Calculated properties

DFT (PBEsol) gives BaIn2N2Sr (Imma, orthorhombic) (remark: without LO-TO splitting) a highest zone-center phonon of 575 cm-1.
HSE12 gives IrMoPtW (Pmmm, orthorhombic) (remark: without LO-TO splitting) a highest zone-center phonon of 202 cm-1.
DFT (PBEsol) predicts that CdCuSi (F-43m) (remark: without LO-TO splitting) has a highest zone-center phonon of 267 cm-1.
DFT (PBEsol) gives CrAs2 (C2/m) (+4.5% uniaxial strain along [001]) (remark: without LO-TO splitting) a highest zone-center phonon of 353 cm-1.
SevenNet-l3i5 (machine-learned potential) predicts that CaLuSe2 (R-3m, rhombohedral) (remark: without LO-TO splitting) has a highest zone-center phonon of 196 cm-1.
r2SCAN meta-GGA gives SrAg2S2 (I4/mmm) (remark: without LO-TO splitting) a highest zone-center phonon of 275 cm-1.
DFT (PBEsol) gives PSb3Y4 (Cmmm, orthorhombic) (on the lattice of Sc4PSb3) (remark: without LO-TO splitting) a highest zone-center phonon of 305 cm-1.
r2SCAN meta-GGA gives Ag5Ni (Cmmm, orthorhombic) (remark: without LO-TO splitting) a highest zone-center phonon of 182 cm-1.
When BCl (P42/nmc) at ambient pressure is measured, the highest zone-centre phonon is 1302 cm⁻¹ (Raman and infrared spectroscopy). rVV10 gives BCl (P42/nmc, tetragonal) (at 1 GPa) (remark: without LO-TO splitting) a highest zone-center phonon of 1348 cm-1.
HSE06 hybrid DFT gives BiIn (P4/nmm, tetragonal) (+1.5% shear strain between [100] and [001]) (remark: without LO-TO splitting) a highest zone-center phonon of 129 cm-1.
MACE-MPA-0 (machine-learned potential) gives CuIr2Sc3 (Cmmm, orthorhombic) (remark: without LO-TO splitting) a highest zone-center phonon of 238 cm-1.
PET-MAD-S 1.6 (machine-learned potential) predicts that AuBr2K (P63/mmc, hexagonal) (on the lattice of KAuCl2) (remark: without LO-TO splitting) has a highest zone-center phonon of 278 cm-1.
r2SCAN meta-GGA gives Ag4S5Se3Si2Zn2 (P1, triclinic) (+4.5% uniaxial strain along [100]) (remark: without LO-TO splitting) a highest zone-center phonon of 498 cm-1.
HSE06 hybrid DFT predicts that GaLa4Zn3 (R-3m, rhombohedral) (remark: without LO-TO splitting) has a highest zone-center phonon of 123 cm-1.
r2SCAN meta-GGA gives Br2K3N4Na (Cm, monoclinic) (on the lattice of K3NaN4Cl2) (remark: without LO-TO splitting) a highest zone-center phonon of 1934 cm-1.
PET-OMat-S (machine-learned potential) predicts that CaGePdSi2 (I4mm, tetragonal) (remark: without LO-TO splitting) has a highest zone-center phonon of 310 cm-1.